Computed values

When Mg2MnIBr5 (Cm) (FM spin arrangement) is calculated with r2SCAN, the net moment is 0.56 μB/atom.

We ran PBEsol on LaSb (P4/mmm) and found that its density is 7.289 g/cm³, its mean distance to the nearest neighbour is 3.379 Å, its lattice constant a is 3.875 Å, its lattice constant c is 3.956 Å and its mean distance from the La site to its 12 nearest neighbours is 3.544 Å.

We ran LDA on BeNi2Si (P4/mmm) and found that its volume is 9.6 Å³/atom.

When the palladium silicide Pd3Si4 (R-3m) is calculated with PET-MAD-S 1.6 (machine-learned potential), the bulk modulus is 144 GPa.

We ran rVV10 on α-O (C2/m) (+2% uniaxial strain along [010], other dimensions held) (remark: doubtful: a reported test of magnetic order or of stability may not show what is said of it) and found that its net moment is 1.00 μB/atom.

When NaMnSi2O6 (C2/c) (FM spin arrangement) is calculated with r2SCAN, the lattice constant a is 9.520 Å, the lattice constant b is 8.610 Å, the lattice constant c is 5.368 Å, the density is 3.599 g/cm³, the mean distance to the nearest neighbour is 1.717 Å and the β of the conventional cell is 105.2 °. When NaMnSi2O6 (C2/c) is measured, a = 9.513, b = 8.621, c = 5.354 Å (295 K, on the paper's own axes). When NaMnSi2O6 (namansilite (pyroxene), C2/c) is measured, the density is 3.61 g/cm³.

When Pt (R-3m) ((0001) biaxial strain, ε = -2%) is calculated with HSE06, the theoretical band gap is 0.00 eV. In the lab, unstrained Pt (Fm-3m) shows a band gap of 0 eV (a metal, no gap).

When Ga5N2PAs2 (R3m) is calculated with MACE-MPA-0 (machine-learned potential), the bulk modulus is 83 GPa.

We ran SevenNet-0 (machine-learned potential) on ScPtCu2 intermetallic (P4/mmm) (remark: doubtful: it relaxed to a cell whose proportions differ from the given one's by over 8%) and found that its energy of formation is -0.55 eV/atom.

We ran HSE06 on SrLu2HfO6 (R-3) and found that its density is 7.906 g/cm³, its mean distance to the nearest neighbour is 2.150 Å, its lattice constant a is 5.869 Å, its lattice constant c is 15.04 Å and its mean distance from the Lu site to its 6 nearest neighbours is 2.269 Å.

We ran PBEsol on the strontium palladium bromide SrPdBr6 (R-3) (+2% axial strain in the [1-100] direction) and found that its energy relative to the unstrained cell is 0.455 meV/atom and its uniaxial stress, positive in tension is 0.254 GPa.

We ran r2SCAN on CsCuBr3 (P63/mmc) and found that its net moment is 0.20 μB/atom.

When the scandium indium telluride Sc2InTe (R3m) is calculated with PBEsol, the energy of formation is -0.67 eV/atom.

We ran HSE06 on the cesium yttrium sulfide CsY5S8 (C2/m) (-3.6% biaxial strain parallel to (001), zero out-of-plane strain) and found that its theoretical band gap is 2.89 eV.

When U2Nb intermetallic (P6/mmm) is calculated with r2SCAN (remark: without LO-TO splitting), the top optical phonon is 191 cm-1.

We ran r2SCAN+rVV10 on MnAu14Sn intermetallic (P4/mmm) (remark: doubtful: it includes the strain energy of another functional's geometry) and found that its energy of formation is -0.04 eV/atom.

We ran r2SCAN+rVV10 on Ni6Cu2Zn (Fmmm) and found that its volume is 10.8 Å³/atom.

We ran HSE06 on the niobium titanium bismuth antimonide Nb2Ti2BiSb (I4mm) (keeping the Zr2Ti2BiSb lattice) and found that its theoretical band gap is 0.00 eV.

When the yttrium tantalum oxide YTa7O19 (P-6c2) (+1.5% biaxial strain parallel to (0001), zero out-of-plane strain) is calculated with PET-OMAD-S+D3(BJ) (machine-learned potential), the energy relative to the unstrained cell is 7.916 meV/atom and the mean in-plane stress, positive in tension is 6.799 GPa.

When B6As5Sb (Pm) ((100) biaxial strain, ε = -1%) is calculated with sX-LDA, the theoretical band gap is 1.09 eV.

We ran LDA on the iridium silicide Ir3Si2 (P-3m1) and found that its energy of formation is -0.64 eV/atom.

When In4Al3NSb6 (R3m) is calculated with PET-OMat-S (machine-learned potential), the bulk modulus is 43 GPa.

We ran HSE06@PBE on a 2D sheet of BiSbSe3 and found that its theoretical band gap is 1.10 eV.

When the scandium telluride ScTe (P63/mmc) is calculated with r2SCAN, the lattice constant a is 4.131 Å, the lattice constant c is 13.75 Å, the density is 5.640 g/cm³, the mean distance to the nearest neighbour is 2.919 Å, the shortest distance from Te to its first shell of neighbours is 2.898 Å and the longest distance from Te to its first shell of neighbours is 2.983 Å. As measured, ScTe (P63/mmc) has a = 4.097, c = 13.602 Å (293 K, diffraction). As measured, ScTe (hexagonal, P63/mmc) has a density of 5.65 g/cm³ (298 K).

When ordered Hf0.5Zr0.5C (P4/mmm) is calculated with vdW-DF-C09, the volume is 12.6 Å³/atom.

We ran HSE06 on Cu4AlGa2BS8 (C2) ((001) biaxial strain, ε = -0.5%) and found that its theoretical band gap is 2.83 eV.

We ran BLYP on RuAg2O2F4 (C2/m) ((010) biaxial strain, ε = -2%) and found that its theoretical band gap is 0.71 eV.

When InSb4Se7 (P-3m1) is calculated with HSE06, the theoretical band gap is 0.00 eV.

We ran r2SCAN on RhAgP2O8 (C2/m) ((001) biaxial strain, ε = +2%) and found that its spin polarisation near the Fermi level is -21.64 %, its largest spin moment on one atom is 0.439 μB and its mean in-plane stress, positive in tension is 3.516 GPa.

When Ir7RhNi2 intermetallic (P3m1) (+3% axial strain in the [0001] direction) is calculated with r2SCAN, the mean transverse strain is -0.815 %.

When ZrPdPb intermetallic (F-43m) (keeping the TiPdPb lattice) is calculated with HSE06, the Poisson's ratio (Hill average) is 0.330, the longitudinal speed of sound in a polycrystal is 4.912 km/s, the transverse speed of sound in a polycrystal is 2.473 km/s and the elastic Debye temperature is 302.8 K.

We ran PBEsol on Sn2Pb2SSeTe2 (R3m) and found that its lattice constant a is 4.346 Å, its lattice constant c is 42.49 Å, its density is 7.297 g/cm³ and its mean distance to the nearest neighbour is 3.022 Å.